DFT results

tetragonal TiTa2Mn (space group P4/mmm, tetragonal)
functional: DFT (PBEsol)
average volume per atom: 15.4 Å³/atom

hexagonal NbAl (space group P-6m2, hexagonal)
functional: r2SCAN meta-GGA
density ρ: 5.796 g cm⁻³
average nearest-neighbor distance: 2.869 angstrom
a-axis lattice constant: 2.924 angstrom
cell parameter along the c axis: 4.639 angstrom
average Nb-site bond length (12 nearest neighbors): 2.896 angstrom

La2PdPtIn2Ga4 (space group C222)
functional: HSE06 hybrid DFT
average volume per atom: 21.0 Å³/atom

Ti2ZnN MAX phase, [1-100] axis strained uniaxially by -1.2%
functional: MS0
average DOS within approximately ±0.2 eV of the Fermi level: 0.502 states/eV per atom

In2O3 (space group C2/m)
functional: DFT (PBEsol)
remark: doubtful
ε∞ (isotropic average): 5.713
directionally averaged long-wavelength refractive index: 2.390
experimental value: In2O3 (Ia-3): electronic permittivity 3.95, refractive index 1.958

orthorhombic NbIrAgPt (space group Pmmm, orthorhombic)
functional: HSE06 hybrid DFT
average volume per atom: 15.7 Å³/atom

rhombohedral ordered PbSe0.2Te0.8 (space group R3m, rhombohedral)
functional: PET-OMat-S (machine-learned potential)
remark: doubtful: it relaxed to a cell whose proportions differ from the given one's by over 8%
average volume per atom: 45.0 Å³/atom

monoclinic La2ScIn3Te6 (space group Cm, monoclinic)
functional: DFT (PBEsol)
calculated electronic band gap: 0.00 eV

tetragonal hafnium oxide (space group P42/nmc, tetragonal)
functional: HSE06 hybrid DFT
calculated direct band gap: 6.465 eV
experimental value: HfO2 (phase not stated): smallest direct gap 5.9 eV

Ta3AlC2 MAX phase, [1-100] axis strained uniaxially by +1.5%
functional: r2SCAN meta-GGA
remark: without LO-TO splitting
highest optical phonon frequency at Γ: 692 cm^-1

tetragonal Ti3Ru2Au (space group P4/mmm, tetragonal)
functional: PET-OMAD-S (machine-learned potential)
average volume per atom: 15.0 Å³/atom

CoPt3 (space group I4/mmm)
functional: optB86b-vdW
average volume per atom: 14.4 Å³/atom
experimental value: CoPt3 (Pm-3m): volume 14.06 Å³/atom (diffraction)

Ag2CuAl3 (space group P-3m1)
functional: HSE06 hybrid DFT
average volume per atom: 15.6 Å³/atom

trigonal CsHf2N3 (space group P-3m1, trigonal)
functional: DFT-LDA
remark: doubtful: it includes the strain energy of another functional's geometry
E_form: -1.90 eV/atom

monoclinic Ba2Zn3CdO6 (space group C2, monoclinic)
functional: r2SCAN+D3(BJ)-ATM
ε∞ (isotropic average): 4.477
directionally averaged long-wavelength refractive index: 2.116

tetragonal Cu8Ga (space group I4/mmm, tetragonal), in the unit cell of Pd8Ga
functional: r2SCAN meta-GGA
min. optical phonon freq. at Γ (imag. as negative): 74.60 cm^-1